Calculated properties

compound	space group	theory	volume [Å³/atom]	experiment
SnCdF4	R-3m	SevenNet-0 (machine-learned potential)	15.2	-
33R-silicon carbide	-	GFN1-xTB (tight binding)	11.3	SiC (P3m1): volume 10.33 Å³/atom (diffraction)